DFT results

Cu$_{9}$In$_{2}$Ge (P4/mmm), biaxially strained by +2% in the (110) plane
functional: r2SCAN
density of states within about 0.4 eV of the Fermi level: 0.297 states/eV per atom
energy relative to the unstrained cell: 7.231 meV/atom
mean in-plane stress, positive in tension: 4.169 GPa

cubic BaZrO3 (Pm-3m), -1% biaxial strain in the (110) plane
functional: TM
mean electron effective mass: 0.50 m_e

Ta$_{2}$O$_{5}$ (C2/m), +0.8% axial strain in the [001] direction
functional: PBEsol
volume: 18.0 Å³/atom
experiment: unstrained Ta2O5 (Pmmm): volume = 12.73 Å³/atom (diffraction)

ordered Mg$_{0.5}$Cd$_{0.5}$S (P3m1), biaxially strained by +2% in the (10$\bar{1}$0) plane
functional: LDA
volume: 23.3 Å³/atom

Cs2WOBr5 (I4mm)
functional: r2SCAN+rVV10
remark: doubtful: a missing or small moment may come from starting with too little spin, or none
density of states within about 0.2 eV of the Fermi level: 0.463 states/eV per atom

Cu4Si (I4/m), +0.5% uniaxial strain along [110]
functional: HSE06
density of states within about 0.2 eV of the Fermi level: 0.178 states/eV per atom

SnZnSSe (P2/m)
functional: LAK
theoretical band gap: 0.00 eV

ordered AgAl$_{0.5}$In$_{0.5}$STe (C2)
functional: PBEsol
hole mass (harmonic mean over directions): 0.207 m_e

In2Ge3S3Te3 (R3m)
functional: r2SCAN+rVV10
density of states within about 0.4 eV of the Fermi level: 0.204 states/eV per atom

Ni5TlP (P4/mmm)
functional: r2SCAN+rVV10
formation energy: -0.17 eV/atom

Ta2Al3 (I4/mmm)
functional: PBEsol
density of states within about 0.2 eV of the Fermi level: 0.760 states/eV per atom

C$_{24}$H$_{20}$ClNO$_{2}$S$_{2}$ (P$\bar{1}$)
functional: rev-vdW-DF2
remark: doubtful
mean electron effective mass: 6.55 m_e

CrAl (Fd$\bar{3}$m), ε$_{biax}$ = +3% in the (110) plane, all other strains zero
functional: HSE06
theoretical smallest direct gap: 1.627 eV
largest spin moment on one atom: 3.229 μB

In$_{7}$NAs$_{6}$ (R3m), biaxially strained by -0.8% in the (0001) plane
functional: MACE-MPA-0 (machine-learned potential)
energy relative to the unstrained cell: 1.198 meV/atom
mean in-plane stress, positive in tension: -0.878 GPa

TaVPt$_{2}$Se$_{8}$ (P$\bar{1}$)
functional: HSE06
remark: doubtful
theoretical band gap: 0.35 eV

ordered Ta$_{0.5}$Nb$_{0.5}$Co$_{2}$ (P$\bar{3}$m1)
functional: r2SCAN
density of states within about 0.4 eV of the Fermi level: 1.202 states/eV per atom
spin polarisation near the Fermi level: -15.92 %
shear modulus (Hill average): 51.43 GPa
elastic constant C11: 272.8 GPa
elastic constant C12: 181.6 GPa
elastic constant C13: 121.5 GPa

CoCu5Ni2 (I4/mmm)
functional: PBEsol
transverse speed of sound in a polycrystal: 2.690 km/s
elastic Debye temperature: 405.0 K

C$_{2}$I$_{4}$O$_{2}$Pt$_{2}$ (C2/c), ε$_{biax}$ = +1.6% in the (010) plane, all other strains zero
functional: r2SCAN+D3(BJ)
mean distance to the nearest neighbour: 1.880 Å
shortest distance from O to its first shell of neighbours: 1.137 Å
longest distance from O to its first shell of neighbours: 1.137 Å

ordered In$_{0.5}$Ga$_{0.5}$P$_{0.5}$Sb$_{0.5}$ (R3m)
functional: PBEsol
volume: 27.0 Å³/atom

ordered TiS$_{1.2}$Te$_{0.8}$ (P3m1)
functional: rev-vdW-DF2
formation energy: -1.18 eV/atom

SmMn$_{2}$Sn$_{2}$ (I4/mmm)
functional: PBEsol+DMFT
remark: not the ground state
largest lasting moment of a d shell in the paramagnet: 3.342 μB
largest instantaneous moment of a d shell: 3.528 μB

Ba3Ag2Sb4 (C2/m)
functional: PBEsol
remark: without LO-TO splitting
highest zone-center phonon frequency: 160 cm-1

Pt$_{5}$NiSb (P4/mmm)
functional: PET-OMat-S (machine-learned potential)
shear modulus (Hill average): 63.35 GPa
Young's modulus (Hill average): 170.6 GPa
highest zone-centre vibration of the computed cell: 216.1 cm⁻¹
Poisson's ratio (Hill average): 0.346
longitudinal speed of sound in a polycrystal: 4.061 km/s
transverse speed of sound in a polycrystal: 1.968 km/s

Ag$_{2}$SiS$_{3}$ (P2$_{1}$/c), biaxially strained by +2% in the (001) plane
functional: r2SCAN
lattice constant a: 6.762 Å
lattice constant b: 6.781 Å
lattice constant c: 13.11 Å
density: 4.323 g/cm³
mean distance to the nearest neighbour: 2.265 Å
shortest distance from S to its first shell of neighbours: 2.094 Å
experiment: unstrained Ag2SiS3 (monoclinic, P21/c): density = 4.3988 g/cm³ (calculated from X-ray cell)